Calculated properties

DFT-LDA gives a neutral O-site vacancy (site 5 of 6) in monoclinic Mg5ZnO6 [Cm] (36-atom cell, from the pure elements) (remark: doubtful: it includes the strain energy of another functional's geometry) a defect formation enthalpy ΔHf of 6.06 eV.

SevenNet-0 (machine-learned potential) predicts that orthorhombic NbMo(010) surface [Cmmm] (9.2 Å film) has a specific surface energy of 2.38 J m⁻².

GGA-PBEsol gives monoclinic LiYAgP2 [P2/m] a mean density of states in a window of roughly ±0.4 eV centred on EF of 0.337 states/eV per atom.

GGA-PBE gives monoclinic Pd5Cu2(100) surface [C2/m] (10.9 Å film) a vacuum work function of 4.90 eV.

vdW-DF2 gives the (110) surface of B2 NiMn [Pm-3m] (4.1 Å film) a mean density of states in a window of roughly ±0.2 eV centred on EF of 0.600 states/eV per atom, a near-EF spin polarization of -22.06 % and a largest on-site spin moment of 3.806 μB.

GGA-PBEsol gives a thin film exposing the (0001) face of Te (tellurium) (about 14 Å thick, with S for the outermost Te) a vacuum work function of 5.38 eV.

r²SCAN gives a substitutional Si impurity at the P site (site 1 of 3) in monoclinic In3Al2P3As2 [Cm] (11.1% Si) a unit-cell parameter a of 13.65 Å, a b of 4.090 Å, a unit cell dimension c of 10.08 Å, a ⟨d⟩ from the doped site to its 4 NNs of 2.543 Å and a ΔV/V (per-atom volumes) of 0.493 %.

SevenNet-l3i5+D3(BJ) (machine-learned potential) predicts that 1T-tin diselenide has a V/N of 26.2 Å3/atom. Experimentally, it has a volume of 25.74 Å³/atom (diffraction).

SevenNet-0 (machine-learned potential) gives SrRuO3 [I4/mcm] an E_f of -1.80 eV per atom.

GGA-PBEsol predicts that In at a substitutional site (site 1 of 2) in 4H-germanium (12.5% In) (remark: doubtful) has a total magnetic moment per cell of 0.133 μB and a largest on-site spin moment of 0.024 μB.

GGA-PBE gives a 2D sheet of HfSn3Se8 an electron affinity of 5.65 eV.

RPBE predicts that tetragonal HfZrCN(110) surface [P4/mmm] (9.2 Å film) has a mean density of states in a window of roughly ±0.2 eV centred on EF of 0.200 states/eV per atom.